Crystal  Symmetry  System  Theory  Remark  Result  experimental value
NaLaTa2O7  Imma  (110) surface  PBEsol  -  surface formation energy 1.35 J m-2  -
NaSc6Hf7N14  R-3  -  r2SCAN  -  V/N 11.5 Å^3/atom  -
Ca2PN3  Cmc21  -  r2SCAN  -  V/N 13.8 Å^3/atom  -
wurtzite CuI  P63mc  -  HSE06  -  calculated band-gap energy 2.75 eV  CuI (F-43m): band gap = 2.95 eV
CuInSnS4  Imma  (211) surface plane  r2SCAN  -  surface formation energy 0.50 J m-2  -
KZr4In3  P-4m2  -  r²SCAN+rVV10  the magnetic order is undecided  net magnetic moment μ 0.04 μB/atom  -
Pb3O4  P42/mbc  (110) surface  r2SCAN  -  surface formation energy 0.28 J m-2  -
tetragonal perovskite TiSnO3  P4mm  -  r2SCAN  -  net magnetic moment μ 0.00 μB/atom  -
Be4Sb2Te3  P-4m2  -  r2SCAN  -  bulk elastic modulus 54 GPa  -
FeOsO4  C2/m  -  r2SCAN  -  formation energy per atom -1.35 eV atom⁻¹  -
Ti15TeO32  Fmm2  -  r²SCAN, harmonic  -  frequency of the lowest-lying optic mode at the Brillouin-zone centre (r²SCAN, imaginary taken as negative) -43 cm-1; highest optical phonon frequency at the Gamma point calculated with r2SCAN without LO/TO splitting 809 cm-1; lowest wavenumber of the cell-doubling phonons calculated with r2SCAN (negative if imaginary) -67 cm-1; max. imag. phonon freq. (r2SCAN, listed as negative, 0 if none) -67 cm-1; maximum phonon energy ħω_max (r²SCAN) 829 cm-1  -
LiCoAl2  Fm-3m  (111) surface plane  RPBE  -  H adsorption energy (RPBE) -0.43 eV  -
LiBeVO4  I-4  -  r2SCAN  -  theoretical density 2.82 g/cc; energy above the convex hull of competing phases 25 meV atom⁻¹; cohesive energy (E_coh) 5.70 eV atom⁻¹  -
Mg2SnTe3  P63/mmc  -  r²SCAN+rVV10  -  bulk elastic modulus 50 GPa  -
ScTaW2C4  P63mc  -  r2SCAN  -  formation energy per atom -0.46 eV atom⁻¹  -
K8OSe3  I4/mmm  -  SCAN  -  V/N 32.7 Å^3/atom  -
TaVBC  Cmcm  (010) surface plane  r2SCAN  -  molecular H2O adsorption energy (DFT, r2SCAN) -0.74 eV  -
ordered Mg0.5Zn0.5SiN2  Pc  -  HSE06  -  calculated minimum direct band gap 5.55 eV  -
Rb2TiO3  Cmcm  -  DD-r²SCANH with spin-orbit coupling  -  difference between the lowest direct and fundamental band gaps (E_dir − Eg) in DD-r2SCANH 0.00 eV  -
Rh3Pb3Bi4  I4/mcm  -  r²SCAN+rVV10  -  net magnetic moment μ 0.00 μB/atom  -
Cs8Ta5V3N16  P-43m  (221) surface  r2SCAN  may be polar  surface formation energy 1.35 J m-2  -
CuScS2  P3m1  -  r²SCANh  -  formation energy per atom -1.55 eV atom⁻¹  -
Ni27Bi15S16  Pm  -  r2SCAN  -  V/N 17.8 Å^3/atom  -
Rb2VSe3  Cmcm  (001) surface plane  the study of adsorption in HSE06+D4 (starting from r²SCAN+rVV10's structures)  -  H adsorption energy (HSE06+D4) 0.30 eV  -